compound	symmetry	functional	result	observed
Na2Sn(C2O4)2	C2/c, monoclinic	r²SCAN	volume per atom 12.6 A^3/atom	volume 12.73 Å³/atom (diffraction)
MnO	P-6m2, hexagonal	HSE06	mean altermagnetic spin-splitting energy calculated with the HSE06 hybrid functional 0.000 eV	-